| crystal | symmetry | case | method | remark | result | observed |
|---|---|---|---|---|---|---|
| rutile TiO2 | P42/mnm | (001) surface, 4.4 Å film | LDA | - | calculated band gap 1.43 eV | bulk TiO2 (rutile, P42/mnm): band gap = 3.0 eV (direct) |
| wurtzite BAs | - | neutral B-on-As antisite, 36-atom supercell, As-rich conditions | PBEsol | doubtful: it includes the strain energy of another functional's geometry | formation energy 2.62 eV | - |
| roquesite (CuInS2) | - | - | MACE-MPA-0 (machine-learned potential) | - | formation energy -0.49 eV per atom | formation enthalpy = -221.7 kJ/mol |
| orthorhombic ordered Ga0.5Al0.5N | Pmn21, no. 31 | (100) surface plane, 9.4 Å thick film | HSE06@PBE | - | electron affinity 3.04 eV | - |